First-principles data

## Fe2Ni3 (P-3m1), -4.5% biaxial strain in the (0001) plane
DFT-PBE results
net magnetic moment μ: 1.0 Bohr magnetons per atom
experiment: unstrained Fe0.4Ni0.6 (alloy, Fm-3m): saturation moment per atom = 1.45 μB

## NbMoCo6 (P-6m2), -3.6% uniaxial strain along [11-20]
r2SCAN+rVV10 results
net magnetic moment μ: 0.4 Bohr magnetons per atom

## BaCo2Bi2O (P4/mmm)
LAK results
net magnetic moment μ: 0.8 Bohr magnetons per atom

## Fe2PdMn (P3m1), (0001) biaxial strain, ε_∥ = +2%, ε_⊥ = 0
DFT-r2SCAN results
remark: not the ground state
net magnetic moment μ: 2.4 Bohr magnetons per atom

## MnAu2 (I4/mmm), +2.4% biaxial strain in the (001) plane
vdW-DF-cx results
net magnetic moment μ: 1.3 Bohr magnetons per atom
experiment: unstrained MnAu2 (tetragonal, I4/mmm): saturation moment per atom = 1.13 μB (in a saturating field, field-induced ferromagnetic state, fields up to 300 kOe, pulsed-field magnetization)

## cobalt monoxide (R-3m)
DFT (LDA) results
net magnetic moment μ: 0.0 Bohr magnetons per atom

## marcasite chromium diantimonide
DFT-PBEsol results
remark: not the ground state
net magnetic moment μ: 0.7 Bohr magnetons per atom
experiment: CrSb2 (I4/mcm): saturation moment per atom = 0.4 μB (saturation moment)

## Li2CuW2O8 (P-1), +3% uniaxial strain along [100], other dimensions held
revPBE results
net magnetic moment μ: 0.1 Bohr magnetons per atom

## Fe2Ni (C2/m), under biaxial strain of +1% in the (001) plane
DFT-PBE results
net magnetic moment μ: 1.9 Bohr magnetons per atom

## Li3CaMnAs3 (R-3)
DFT-HSE06 results
net magnetic moment μ: 0.0 Bohr magnetons per atom

## NaCoZr2Cl11 (C2/m)
DFT-PBE results
net magnetic moment μ: 0.2 Bohr magnetons per atom

## PtRhCo2 (R-3m)
SCAN results
net magnetic moment μ: 1.2 Bohr magnetons per atom

## Mn2SeTe (C222)
DFT-PBEsol results
net magnetic moment μ: 0.0 Bohr magnetons per atom

## manganese monosulfide (Cmc2_1), uniaxially strained by +1% along [001], zero transverse strain
vdW-DF-cx results
net magnetic moment μ: 0.0 Bohr magnetons per atom

## Fe13Sn3 (Pm-3m)
DFT-PBE results
net magnetic moment μ: 1.8 Bohr magnetons per atom

## Fe3Pt2Ni (P4/mmm)
DFT (LDA) results
remark: not the ground state
net magnetic moment μ: 1.7 Bohr magnetons per atom

## RbBe3NiF9 (P-6c2)
DFT-r2SCAN results
net magnetic moment μ: 0.1 Bohr magnetons per atom

## HfVO4 (Pc), constrained to the HfWO4 lattice
DFT-PBEsol results
net magnetic moment μ: 0.2 Bohr magnetons per atom

## CdMn3Te4 (P-3m1)
DFT-PBE results
net magnetic moment μ: 0.6 Bohr magnetons per atom

## FeRhPtAl (Pmmm)
optB88-vdW results
net magnetic moment μ: 1.0 Bohr magnetons per atom

## Mn3Pd (Pm-3m)
DFT-PBEsol results
remark: not the ground state
net magnetic moment μ: 0.4 Bohr magnetons per atom

## LaCoAs3 (C2/m)
DFT-PBEsol results
net magnetic moment μ: 0.1 Bohr magnetons per atom

## MoMn (P4/mmm)
DFT-r2SCAN results
net magnetic moment μ: 0.0 Bohr magnetons per atom

## distrontium rhodate (I4/mmm)
DFT (LDA) results
net magnetic moment μ: 0.1 Bohr magnetons per atom

## VMoSSe3 (P3m1)
DFT-PBE results
net magnetic moment μ: 0.1 Bohr magnetons per atom

## EuSrSeTe (R3m), under uniaxial strain of -4.5% in the [0001] direction
SCAN results
net magnetic moment μ: 1.8 Bohr magnetons per atom

## lanthanum orthoferrite (Pm-3m), constrained to the LaAlO3 lattice
DFT-PBE results
net magnetic moment μ: 0.5 Bohr magnetons per atom
experiment: unstrained LaFeO3 (orthorhombic perovskite, Pnma): saturation moment per atom = 0.0088 μB (single crystal, in a saturating field, weak ferromagnetic moment of canted antiferromagnet)

## TaFe2 (P6_3/mmc)
DFT-PBE results
net magnetic moment μ: 0.7 Bohr magnetons per atom

## PdFeCo3Ni3 (P4mm)
DFT-PBE results
net magnetic moment μ: 1.3 Bohr magnetons per atom

## PbNdZnTaO6 (F-43m), at 20 GPa
DFT-PBE results
net magnetic moment μ: 0.3 Bohr magnetons per atom

## Ca4Co4GeSi2 (Cmcm)
DFT-PBE results
net magnetic moment μ: 0.0 Bohr magnetons per atom

## Na4MgFe3F12 (Im-3m)
PBE+U results
net magnetic moment μ: 0.6 Bohr magnetons per atom